First-principles data

crystal	symmetry	case	theory	remark	result	experiment
Cs3AuSi4	Pmmn	-	r2SCAN meta-GGA	-	heat of formation -0.2 eV/atom	-
Ca16F7N8Se	No. 2	-	HSE06 hybrid DFT	-	computed bandgap energy 0.6 eV	-
Sc2Si4Ti3 (031) surface	No. 62	-	r2SCAN meta-GGA	-	work function Φ 4.2 eV	-
Ir2MoTi3	No. 65	-	r2SCAN meta-GGA	-	modulus of rigidity 107 GPa; Young's modulus E 277 GPa	-
rock-salt neodymium monoselenide	No. 225	-	r2SCAN+rVV10	-	volume 26 Å³/atom	volume = 25.40 Å³/atom (diffraction)
AlGaO2	No. 166	-	r2SCAN+rVV10	-	modulus of rigidity 135 GPa; Young's modulus E 325 GPa	-
Sr2ZnMoO6	P21/c	(10-1) surface	r2SCAN meta-GGA	-	specific surface energy 0.9 J/m2	-
CsSmZnTe3	Cmcm	-	HSE06 hybrid DFT	-	density 5.30 g/cm^3; energy relative to competing phases -15 meV/atom	density = 5.575 g/cm³ (orthorhombic, 153 K, calculated from X-ray cell)
Nb2O7U	No. 63	-	r2SCAN meta-GGA	-	bulk modulus K 193 GPa	-
BaCuGa3	Cmcm	-	r2SCAN+rVV10	-	modulus of rigidity 33 GPa; Young's modulus E 84 GPa	-
Nb2Se3	No. 11	-	r2SCAN+rVV10	-	degree of elongation of the equilibrium particle shape 1.04; Wulff shape flatness 2.25; fraction of the Wulff shape covered by the predominant {hkl} family 53 %; area-averaged γ of the equilibrium crystal shape (ECS) 0.58 J/m2; formation energy E_f of 5 nm NPs -0.903 eV/atom; Wulff crystal sphericity 0.77	-
Cu2SnTh2	No. 65	-	r2SCAN meta-GGA	-	bulk modulus K 88 GPa	-
LaNb8O32Pr7	No. 5	-	r2SCAN meta-GGA	4f levels left out	computed bandgap energy 4.2 eV	-
ZrSn2	Fddd	-	r2SCAN meta-GGA	-	mean E_vac for a set of vacancies 1.82 eV	-
BaSb2	No. 11	-	r2SCAN+rVV10	-	volume 35 Å³/atom	-
Hg4BeSe5	I-4	-	r2SCAN+rVV10	-	volume 26 Å³/atom	-
GaGe7Sc16Se32	No. 215	-	DFT (PBEsol)	-	magnetization M 0.0 μB per atom	-
Y2O2Se	P-3m1	-	HSE06 hybrid DFT	-	computed bandgap energy 3.2 eV	-
Ga8O28PbSi7	No. 1	-	r2SCAN meta-GGA	-	density 4.68 g/cm^3; energy relative to competing phases 72 meV/atom; cohesion energy 5.51 eV/atom	-
HfCoGa	P-62m	(11-21) surface	r2SCAN meta-GGA	on the HfCo side of (11−21), next to Co and Hf	r²SCAN co-adsorption energy of adjacent H2 fragments -1.91 eV	-
B2HfO5	No. 14	-	TASK	-	computed TASK lowest direct band gap minus fundamental band gap 0.11 eV	-
IrSb2	No. 205	-	r2SCAN, harmonic	-	frequency of the lowest-lying optic mode at the Brillouin-zone centre (r²SCAN, imaginary taken as negative) 63 cm^-1; r2SCAN frequency of the highest-lying Γ phonon before the LO-TO correction 173 cm^-1; lowest phonon frequency at cell-doubling wave vectors from r2SCAN (negative values denote imaginary modes) 37 cm^-1; largest-magnitude imaginary frequency in the r2SCAN phonon spectrum (shown as negative, 0 if none) 0 cm^-1; highest phonon frequency calculated with r2SCAN 173 cm^-1; r2SCAN phonon frequency averaged over all modes 124 cm^-1	-
CGaHf2	No. 194	neutral Ga vacancy	r2SCAN meta-GGA	-	change in total supercell magnetisation on introducing a vacancy 0.00 Bohr magnetons	-
GeO5Sn3	No. 4	-	HSE06 hybrid DFT	-	heat of formation -1.3 eV/atom	-